First-principles data

compound & space group & system & functional & E$_{f}$ [eV atom⁻¹] & observed \\
\hline
CaLa$_{4}$ThO$_{8}$(NO$_{3}$)$_{2}$ & #2 & - & r2SCAN & -2.67 & - \\
La4C9 & I-43d & - & r2SCAN & -0.26 & - \\
Mo$_{3}$OsPt$_{2}$ & #51 & - & PBEsol & -0.28 & - \\
monoclinic BiCuSc2Mo6O24 & P21 & - & r2SCAN & -2.19 & - \\
orthorhombic Nb6AuTe & Cmcm, orthorhombic & - & r2SCAN & -0.12 & - \\
Ta$_{2}$Ag$_{2}$Al$_{2}$C & #164 & - & r2SCAN & -0.34 & - \\
La$_{3}$Cr$_{2}$N$_{6}$ & #139 & - & r2SCAN & -1.19 & - \\
rubidium peroxide & #71 & - & HSE06 & -0.96 & formation enthalpy -472 kJ/mol, or -1.22 eV/atom (298 K) \\
Os$_{9}$Cu$_{7}$Zn$_{2}$H$_{2}$ & #156 & no spin & r2SCAN & 0.07 & - \\
ordered K$_{0.75}$Na$_{1.25}$BaO$_{2}$ & #164 & - & r²SCAN+rVV10 & -1.90 & - \\
AgMg2InTe4 & P-42m & - & r2SCAN & -0.70 & - \\
ordered Mg$_{0.5}$Zn$_{0.5}$P$_{2}$ & #76 & - & LAK & -0.44 & - \\
Zr$_{3}$Ga & #223 & - & r2SCAN & -0.32 & - \\
MgAl$_{2}$Te$_{2}$Se$_{2}$ & #166 & - & HSE06+D3 & -0.90 & - \\
LaFe4Co5Si4 & I4/mcm & - & r2SCAN & -0.34 & - \\
Sc3HfN & P63/mmc & - & r2SCAN & -0.85 & - \\
(NH4)6Tl3Mg8OsF27 & R-3 & - & HSE06 & -1.94 & - \\
sodium cyanate & #160 & - & r2SCAN & -1.04 & formation enthalpy -405 kJ/mol (298.15 K, critically evaluated thermochemical data) \\
La4RuW5O24 & P1 & - & HSE06 & -2.50 & - \\
Ni12Ge4SiTe7 & R3m & - & r2SCAN & -0.20 & - \\
LiCd$_{2}$AlSiP$_{4}$ & #5 & - & r2SCAN & -0.43 & - \\
TiAs2O5 & C2 & - & HSE06 & -1.92 & - \\
Cd$_{3}$Zn$_{6}$Al$_{2}$S$_{11}$ & #157 & - & r²SCAN+rVV10 & -0.96 & - \\
YbNiSn & #62 & - & r2SCAN & -0.59 & - \\
lutetium monoxide & #225 & - & r2SCAN & -2.83 & - \\
Ir$_{2}$TaGa & #123 & - & r2SCAN & -0.46 & - \\
MgB & #194 & - & r2SCAN & 0.17 & - \\
Pt$_{3}$Ga$_{2}$Si$_{4}$ & #164 & - & r2SCAN & -0.54 & - \\
V$_{3}$Ni$_{9}$Cu$_{3}$Zn & #11 & - & r2SCAN & -0.16 & - \\
NiAl$_{2}$GeO$_{6}$ & #33 & - & r²SCAN+U & -2.49 & - \\
ordered AgInTe$_{0.5}$S$_{1.5}$ & #5 & - & HSE06+D3 & -0.46 & - \\
ordered Sr$_{0.5}$Ca$_{0.5}$HfO$_{3}$ & #31 & - & r²SCAN+rVV10 & -3.70 & - \\